DFT results

Zr5Cu3 [P4/mmm], (001) plane strained biaxially by +0.5% by DFT (r2SCAN) → strain normal to the (001) plane -0.602 %
delafossite PdCoO2 [R-3m], uniaxially strained by -2% along [0001] by hybrid DFT (HSE06) → calculated band gap 0.00 eV [experiment: unstrained PdCoO2 (R-3m): band gap 0 eV (a metal, no gap)]
InB3N2Sb2 [Pmm2] by r2SCAN+rVV10 → calculated band gap 0.00 eV
RbY2TlSe4 [P-6m2], (11-20) plane strained biaxially by +1% by DFT (r2SCAN) (remark: doubtful) → mean electron mass 0.73 electron masses
Mn8Ge [I4/mmm], (001) plane strained biaxially by +1.6% by DFT (r2SCAN) → strain normal to the (001) plane -2.227 %
Ba4Zr3O10 [I4/mmm] by SCAN (remark: doubtful: it includes the strain energy of another functional's geometry) → energy of formation -3.60 eV per atom
MgNbFeAl [F-43m] by PBE0 → calculated band gap 1.69 eV
LaAgF4 [P4/mmm] by hybrid DFT (HSE06) → calculated band gap 4.87 eV
Hg2Zn2S3Te [R3m] by DFT (PBEsol) → volume 24.2 Å³ per atom
ScSiIO6 [P312] by WC → hole mass (harmonic mean over directions) 0.814 m_e
Pd2CoNiSb8 [P-1], (001) plane strained biaxially by -0.75% by DFT (PBEsol) → volume 20.9 Å³ per atom
Co4PtNi4 [I4/mmm], uniaxially strained by -2.4% along [100] by EAM (force field) → energy relative to the unstrained cell 4.285 meV/atom, uniaxial stress, positive in tension -5.344 GPa
Pb2MgGeS4 [Pmm2] by DFT (r2SCAN) → volume 22.7 Å³ per atom
alpha-CF4 [C2/c], at 2 GPa by HSE06+D3 → mean electron mass 0.64 electron masses
Ag2Te [Cmcm] by B1WC → volume 25.3 Å³ per atom [experiment: Ag2Te (P21/c): volume 22.61 Å³/atom (diffraction)]
C14 YOs2 [P63/mmc], +1.2% biaxial strain in the (0001) plane by DFT (r2SCAN) → density of states within about 0.4 eV of the Fermi level 0.917 states/eV per atom, mean in-plane stress, positive in tension 2.811 GPa